Simulation summary

Calculations on hexagonal niobium disilicide with MS2 yield a magnetic moment per atom of 0.00 μ_B/atom.
With optB88-vdW, we obtain for K2Ce(PO4)2 [I41/amd] a lattice parameter a of 6.891 Å and a length of lattice vector c of 17.756 Å. Experimentally, it has a = 7.032, c = 16.68 Å (diffraction).
Calculations on geversite (platinum diantimonide) with LDA yield an aggregate shear modulus of 66.6 GPa, an E (polycrystalline average) of 170 GPa, an isotropic Poisson's ratio of 0.278, an elastic modulus C11 of 251 GPa, an elastic modulus C12 of 66.1 GPa and an elastic modulus C13 of 66.1 GPa. In experiments on PtSb2 (Pa-3), the C11 is 260 GPa (pyrite, single crystal, 298 K, ultrasonic pulse-echo) and the C12 is 68 GPa (pyrite, single crystal, 298 K, ultrasonic pulse-echo).
With HISS, we obtain for Cs2CdGe3S8 [P212121] (r2SCAN+rVV10 optimized structure) a theoretical minimum direct energy gap of 3.89 eV. As measured, it has a band gap of 3.38 eV (orthorhombic).
Calculations on FeSi-type OsSi [P213] with HSE06 yield a lattice parameter a of 4.735 Å. When it is measured, a = 4.728 Å (powder).
Calculations on blue gold (AuIn2) with revTPSS yield a compression modulus of 72 GPa.
With r²SCAN+rVV10, we obtain for α-NaVO3 [C2/c] an E_f of -2.52 eV atom⁻¹. When NaVO3 (C2/c) is measured, the formation enthalpy is -1191.6 kJ/mol, or -2.47 eV/atom (monoclinic, 298 K).
Calculations on zinc-blende BeS [F-43m] with PBEsol yield a volume of 14.2 Å³ per atom.